Simulation summary

1. N₂S₆V (R3), (0001) biaxial strain, ε = +2.25%: r2SCAN+D3(BJ) minimum optical phonon frequency ω_min at the Γ point (imaginary modes negative) 123.6 cm⁻¹
2. Ag₂AsPSr₂ (P-6m2), at 3 GPa: DFT (PBEsol) V/N 22.2 A^3/atom
3. AsNa₂PS₄ (P1): r2SCAN+D3(BJ) V/N 22.4 A^3/atom
4. AlB₂N₃ (I-4m2): DFT-LDA theoretical lowest direct bandgap 3.514 eV
5. BeCdZn2Se4 (Pmm2): DFT (PBEsol) direction-averaged hole mass m_h (harmonic mean) 0.256 m_e, Voigt–Reuss–Hill shear modulus 27.47 GPa, E_Hill 72.15 GPa, Voigt-Reuss-Hill Poisson ratio ν_VRH 0.313, longitudinal sound velocity v_l (polycrystalline) 4.360 km/s
6. Ru5Rh (P-62m): r2SCAN+SOC near-Fermi-level density of states (DOS, window half-width ≈ 0.2 eV) 0.800 states/eV per atom
7. PtS (platinum sulfide) (P4₂/m), uniaxial strain ∥ [110]: -4.5%: PET-MAD-S 1.6 (machine-learned potential) V/N 17.0 A^3/atom [lab value: unstrained PtS (P42/mmc): volume 18.36 Å³/atom (diffraction)]
8. intermetallic ScAgGa (P-6m2), uniaxial strain ∥ [1-100]: +0.75%: mBEEF V/N 18.8 A^3/atom
9. AsLiSe₂ (R3m): LAK heat of formation -0.43 eV per atom
10. AlBi₂Ga₂P (Imm2): DFT (PBEsol) V/N 27.4 A^3/atom
11. Br₄ClILa₂ (Amm2), at 1 GPa: DFT (PBEsol) (remark: without LO-TO splitting) maximum zone-center phonon frequency (no LO-TO splitting) 208 cm⁻¹
12. PbSi3Ge4 (R3m): HSE06 hybrid DFT theoretical bandgap energy 0.00 eV
13. ZrMo3B4 (Pmm2): optB86b-vdW near-Fermi-level density of states (DOS, window half-width ≈ 0.2 eV) 0.382 states/eV per atom
14. intermetallic AgPtCu₄ (F-43m): MS1 near-Fermi-level density of states (DOS, window half-width ≈ 0.2 eV) 0.391 states/eV per atom
15. SrIr3B2 (P6/mmm): RPA@r2SCAN (remark: doubtful: it includes the strain energy of another functional's geometry) heat of formation -0.52 eV per atom
16. Ru2Ge3 (P-4c2), +3% biaxial strain in the (001) plane: rev-vdW-DF2 theoretical lowest direct bandgap 0.177 eV [lab value: unstrained Ru2Ge3 (high-temperature, P-4c2): band gap 0.34 eV (thermal gap)]
17. In3GaPSb3 (R3m), at 0.5 GPa: HSE06 hybrid DFT near-Fermi-level density of states (DOS, window half-width ≈ 0.2 eV) 0.022 states/eV per atom
18. BeCN₂ (I-4m2), (001) biaxial strain, ε = +4.5%: HSE06 hybrid DFT theoretical lowest direct bandgap 5.426 eV
19. Y2O (Fddd): MS-PBEl V/N 20.5 A^3/atom
20. intermetallic Cu₃Ga₂Al (P4/mmm): HSE06 hybrid DFT near-Fermi-level density of states (DOS, window half-width ≈ 0.2 eV) 0.209 states/eV per atom, C11 114.4 GPa, C12 109.3 GPa, C13 71.69 GPa, C33 206.4 GPa, C44 62.90 GPa
21. AlSiTe₃ (C2/m): rVV10 theoretical bandgap energy 0.93 eV
22. NiCu3 (Cmmm): r2SCAN+rVV10 V/N 11.0 A^3/atom
23. 1T-S₂Ti (P-3m1): DFT-LDA V/N 17.3 A^3/atom [lab value: volume 18.96 Å³/atom (diffraction)]
24. O₄SbSc (Cmmm): DFT-LDA speed of sound (shear waves, polycrystal) 4.211 km/s, θ_D^el 620.7 K